First-principles data

Within SevenNet-l3i5 (machine-learned potential), monoclinic Sr2Hg2As3 [C2/m, no. 12] is found to have a volume of 27.4 A^3/atom. Within r2SCAN meta-GGA, orthorhombic V3C [Pnma, no. 62] is found to have a volume of 10.9 A^3/atom. Within DFT (PBEsol), CaGeO3 wollastonite [P-1, no. 2] (under biaxial strain of +1.6% in the (001) plane) is found to have a volume of 14.7 A^3/atom. Experiment gives unstrained CaGeO3 (P-1) a volume of 14.31 Å³/atom (diffraction). tetragonal Pb2ZnSe2Te [I-4m2, no. 119] was studied in DFT (PBEsol), where its volume equals 33.7 A^3/atom. Within MACE-MPA-0 (machine-learned potential), orthorhombic CoPdNi [Imm2, no. 44] is found to have a volume of 12.6 A^3/atom. Within HSE06 hybrid DFT, cubic Sc2GeO4 [Fd-3m, no. 227] is found to have a volume of 13.2 A^3/atom. orthorhombic Ru3Ni [Pmm2, no. 25] (under biaxial strain of +1.5% in the (001) plane) was studied in DFT (PBEsol), where its volume equals 12.9 A^3/atom. cubic GeTe [Fm-3m, no. 225] (at 4 gigapascals) was studied in HSEsol (remark: doubtful: the result may have an error that comes from the set-up or the analysis), where its volume equals 24.6 A^3/atom. Experiment gives GeTe (Fm-3m) at ambient pressure a volume of 26.81 Å³/atom (diffraction). Within r²SCAN+rVV10, MnAl6 [Cmcm] (-2.4% uniaxial strain along [010]) is found to have a volume of 14.7 A^3/atom. Within SevenNet-0 (machine-learned potential), monoclinic Mn6S4SeTe [Cm, no. 8] (uniaxially strained by +0.5% along [001]) (remark: not the ground state) is found to have a volume of 24.7 A^3/atom. cubic ScCu5 [F-43m, no. 216] was studied in DFT (PBEsol), where its volume equals 13.0 A^3/atom. Within r2SCAN meta-GGA, monoclinic Ag2TiS3 [Cc, no. 9] is found to have a volume of 22.6 A^3/atom. Within EAM (force field), Cu4Al3 [R3] is found to have a volume of 12.8 A^3/atom. tetragonal BaAgZn6 [P4/mmm, no. 123] was studied in DFT (PBEsol), where its volume equals 19.9 A^3/atom. Within rev-vdW-DF2, rhombohedral Fe2BiNbO6 [R3, no. 146] is found to have a volume of 12.0 A^3/atom. tetragonal TiRu3 [I4/mmm, no. 139] was studied in r2SCAN meta-GGA, where its volume equals 14.0 A^3/atom. trigonal HfPt2Se5Te [P3m1, no. 156] (under biaxial strain of -0.75% in the (0001) plane) was studied in r²SCAN+rVV10, where its volume equals 23.3 A^3/atom. Within r2SCAN meta-GGA, rhombohedral Ti3Te2Se [R32, no. 155] is found to have a volume of 19.9 A^3/atom. Within DFT (PBEsol), hexagonal Fe3Sn [P6_3/mmc, no. 194] is found to have a volume of 13.2 A^3/atom. In experiments on Fe3Sn (P63/mmc), the volume is 13.98 Å³/atom (diffraction). Within SevenNet-0 (machine-learned potential), Eu4GeSTe4 [I4mm] is found to have a volume of 32.7 A^3/atom. cubic Ru7Al [Fm-3m, no. 225] was studied in r2SCAN meta-GGA, where its volume equals 13.6 A^3/atom. Within PET-MAD-S 1.6 (machine-learned potential), monoclinic Cu2GeS3 [Cm, no. 8] (Cm ordering) is found to have a volume of 18.5 A^3/atom. Within DFT (PBEsol), orthorhombic ordered Fe2Si1.5Ge1.5 [C222, no. 21] (uniaxially strained by -0.75% along [001]) is found to have a volume of 12.4 A^3/atom. monoclinic TlGeTe3 [P2_1/m, no. 11] (at 2 gigapascals) was studied in DFT (PBEsol) (remark: doubtful: the cells may differ in a second way, such as a distortion that only some of them made, so their differences needn't come from the stated change), where its volume equals 27.9 A^3/atom.